vdW-DF-cx run on CaSnAs₂O₈ (#12) finished: calculated smallest direct gap = 2.095 eV
M06-SX run on N (#20), external pressure of 2 GPa finished: calculated band gap = 9.79 eV [measured: N2 (Pa-3): optical gap 8.5 eV (film, 6 K, VUV absorption)]
optB86b-vdW run on C₆F₁₅P (#148) finished: calculated band gap = 4.93 eV
DFT (r2SCAN) run on B11 TiAg, -0.8% [110] uniaxial strain (remark: doubtful) finished: mean Fermi velocity = 4.076 10⁵ m/s
SevenNet-0+D3(BJ) (machine-learned potential) run on In₂ScAlO₆ (#12) finished: shear modulus (Hill average) = 79.93 GPa, Young's modulus (Hill average) = 207.9 GPa, Poisson's ratio (Hill average) = 0.300, longitudinal speed of sound in a polycrystal = 6.893 km/s, transverse speed of sound in a polycrystal = 3.683 km/s, elastic Debye temperature = 547.4 K
rev-vdW-DF2 run on Rb2O8IBr (I-4m2), at 10 GPa finished: calculated smallest direct gap = 2.765 eV
r2SCAN+D3(BJ) run on Sn₅SSe₅Te₄ (#156) finished: volume = 28.4 Å³/atom
vdW-DF2 run on TiSn₂S₃Se₃ (#146) (remark: doubtful: the gap is so narrow that the bands may be crossed or inverted) finished: calculated smallest direct gap = 0.523 eV
DFT (LDA) run on Ge₂Sn₂Se₃Te (#38) (remark: doubtful: it includes the strain energy of another functional's geometry) finished: formation energy = -0.17 eV/atom
DFT (r2SCAN) run on TiCr₆Ge₆ (#191) finished: density = 7.529 g/cm³, mean distance to the nearest neighbour = 2.530 Å, lattice constant a = 4.970 Å, lattice constant c = 8.205 Å, mean distance from the Ti site to its 20 nearest neighbours = 3.065 Å
DFT (r2SCAN) run on TiSi₄C₅ (#160), -1% [1-100] uniaxial strain finished: hole mass (harmonic mean over directions) = 0.825 m_e, energy relative to the unstrained cell = 1.465 meV/atom, uniaxial stress, positive in tension = -4.182 GPa
DFT (r2SCAN) run on Hf₂TaC₂N (#44) finished: calculated band gap = 0.00 eV
rev-vdW-DF2 run on In2B4N5P (P3m1) (remark: doubtful) finished: density of states within about 0.4 eV of the Fermi level = 0.243 states/eV per atom
DFT-PBEsol run on Co₄InNi (#187) finished: shear modulus (Hill average) = 79.29 GPa, Young's modulus (Hill average) = 207.3 GPa, elastic constant C11 = 279.2 GPa, elastic constant C12 = 143.6 GPa, elastic constant C13 = 113.8 GPa, elastic constant C33 = 310.6 GPa
rev-vdW-DF2 run on tellurite (TeO₂) finished: electron effective mass = 0.50 m_e
DFT-PBEsol run on TaV₃Pd₄ (#25) finished: density of states within about 0.4 eV of the Fermi level = 0.902 states/eV per atom, energy relative to the I4mm order = -8.922 meV/atom